Calculated properties

Q: What does PBEsol give for WGeSi in P4/nmm?
A: The electron-phonon resistivity at 300 K along the direction of highest conductivity is 9.74 μΩ cm, the resistivity anisotropy ρ_max/ρ_min is 1.35, the phonon contribution to the electrical resistivity at 77 K (Ziman formula) is 1.46 μΩ cm, the relative temperature coefficient of the electron-phonon resistivity, d(ln ρ)/dT, at 300 K is 0.39 % per K, the τ_Drude(300 K) is 49.9 fs and the PBEsol plasma energy is 2.88 eV.

Q: What does r²SCAN+rVV10 give for KCo2Se2Br2 in Immm, No. 71?
A: The atomic volume is 22.0 Å^3/atom.

Q: What does r²SCAN give for Cu3S8 in R-3, No. 148?
A: The atomic volume is 17.4 Å^3/atom.

Q: What does PBEsol, quasi-harmonic to first order give for marcasite ruthenium diphosphide?
A: The orientationally averaged linear TEC α at T = 300 K (GGA-PBEsol) is 4.8 ppm/°C, the PBEsol mean coefficient of linear thermal expansion (CLTE) between 300 and 1000 K is 5.6 ppm/°C and the PBEsol Grüneisen parameter γ at 300 K is 1.21.

Task: estimate the r²SCAN result for MoRuZn in I4mm.
Answer: formation energy per atom -0.03 eV/atom

Q: What does r²SCAN+rVV10 give for Th2Te5 in I4/mmm, No. 139?
A: The atomic volume is 31.8 Å^3/atom.

Q: What does r²SCAN+rVV10 give for cadmium silicon diphosphide chalcopyrite?
A: The pressure dependence of the mean index of refraction d⟨n⟩/dP is -3.41 10⁻³ per GPa, the maximum stress-optic constant C is 38.98 per TPa, the highest AO figure of merit for longitudinal acoustic waves is 16.7 10⁻¹⁵ s³/kg and the maximum Brillouin figure of merit n⁷p²/(ρv) is 158.6 10⁻⁹ m² s/kg.

Q: What does PBEsol give for Cd8Si25C25 in P3m1?
A: The computed band gap Eg is 0.00 eV.

Q: What does r²SCAN give for WCdAs2 in P-6m2, No. 187?
A: The formation energy per atom is 0.05 eV/atom.

Task: estimate the r²SCAN, of the electrons alone, at long wavelengths result for Cs2BiCl3F2 in Cmcm, No. 63.
Answer: birefringence Δn 0.215 and n 1.740

Q: What does a switching path (energies and Berry phases in r²SCAN) give for BiZnO3 in R3, No. 146?
A: The intrinsic coercive field is 23.5 MV/cm.

Q: What does r²SCAN+rVV10 give for ThOs(CN)6 in P312?
A: The total (electronic + ionic) dielectric constant is 6.7.

Q: What does PBEsol give for LiCaHg in P-6m2 (wavelength: 633, thickness: 10)?
A: The ΔR between polarizations at 633 nm is 0 points.

Q: What does r²SCAN give for SrTeO3 (strontium tellurite) in R3c, No. 161?
A: The atomic volume is 16.7 Å^3/atom.
Experiment gives SrTeO3 (C2) a volume of 17.89 Å³/atom (295 K, diffraction).

Task: estimate the r²SCAN+rVV10 result for YGaS2 in R-3m.
Answer: DOS effective mass of electrons mde 1.87 m₀, minimum directional electron effective mass 0.51 m₀, heaviest principal electron mass 1.66 m₀, vertical energy gap from the conduction band edge to the next band up 0.75 eV, hole DOS mass 0.28 m₀ and hole effective mass in the lightest direction 0.21 m₀

Task: estimate the r²SCAN+rVV10 result for NaCaSb in P-62m, No. 189.
Answer: Ca EFG Vzz 1.76 10²¹ V/m², field-gradient asymmetry (Vxx − Vyy)/Vzz at the Ca nucleus 0.12, highest ⁴³Ca zero-field quadrupole resonance frequency 0.37 MHz and ⁴³Ca quadrupolar coupling constant 1.73 MHz

Q: What does r²SCAN give for Pd3Ga in I4/mcm, No. 140?
A: The magnetization M is 0.00 μ_B/atom.

Task: estimate the r²SCAN+rVV10 result for WOBr3 (tungsten(V) oxytribromide) in Immm, No. 71.
Answer: formation energy per atom -1.08 eV/atom
Experiment gives WOBr3 (phase not stated) a formation enthalpy of -527 kJ/mol (single crystal).

Q: What does r²SCAN+rVV10 give for PbGe5Te6 in P3m1, No. 156?
A: The density is 6.29 g/cm³, the ΔE vs. competing phases is 52 meV/atom, the cohesive energy Ec is 3.29 eV/atom and the total DOS at the Fermi energy is 0.11 per eV per atom.

Task: estimate the HSE06 result for KIO2F2 (potassium difluorodioxoiodate) in Pca21, No. 29.
Answer: computed band gap Eg 4.85 eV

Q: What does HSE06 give for BeTiO3 in Cmcm?
A: The computed minimum direct energy gap is 3.88 eV, the density is 3.68 g/cm³ and the ΔE vs. competing phases is 208 meV/atom.

Q: What does r²SCAN+rVV10 give for Li2CaGe2 in I4/mmm, No. 139?
A: The formation energy per atom is -0.52 eV/atom.

Q: What does isotropic Eliashberg theory in r²SCAN give for rock-salt TaC in Fm-3m?
A: The r2SCAN superconducting transition temperature from isotropic Eliashberg theory is 11.4 K.
Experimentally, it has a superconducting temperature of 10.2 K (stoichiometric TaC1.00, inductive method).

Task: estimate the HSE06 result for SrPdH3 in Pm-3m, No. 221.
Answer: atomic volume 11.2 Å^3/atom